DFT results

formula	space group	system	method	remark	work function φ [eV]	lab value
CoFe	-	(110) film, about 8 Å thick, with Ti for the outermost Fe	RPBE	doubtful	3.75	-
Te	Pm-3m	(111) surface, 7.3 Å film	DFT (r2SCAN)	-	4.68	Te (A8, P3121): work function 4.76 eV (photoelectric)
marcasite iron ditelluride(010) surface	-	t_film = 12.3 Å	PW91	doubtful	4.60	-
TaW(100) surface	Cmmm	t_film = 6.4 Å	DFT (PBEsol)	-	4.13	-
WGeSi(110) surface	I4mm	t_film = 9.2 Å	rev-vdW-DF2	-	4.66	-
2H-vanadium(IV) telluride	-	two-dimensional structure, 2 layers thick	rev-vdW-DF2	-	5.20	VTe2 (P-3m1): work function 4.7 eV (film, 1 layer, (001) face, 300 K, synchrotron photoemission)
Hf₂ZrCN₂(010) surface	Imm2	t_film = 6.9 Å	DFT (PBE)	-	2.55	-
SnSiS2Te2	Pm	sheet, 3 layers	PBE+D3(BJ)	doubtful	5.18	-
C49 TiSi2	Cmcm	(001) surface, 7.1 Å film	DFT (r2SCAN)	-	4.52	TiSi2 (Fddd): work function 3.95 eV
BaPtSi₃(100) surface	I4mm	t_film = 4.4 Å	DFT (PBEsol)	-	3.62	-
Ta₂PdS₆	C2/m	two-dimensional structure, layer count 1	DFT-LDA	-	5.81	-
Hf4S3Te5	-	sheet	DFT (r2SCAN)	-	4.85	-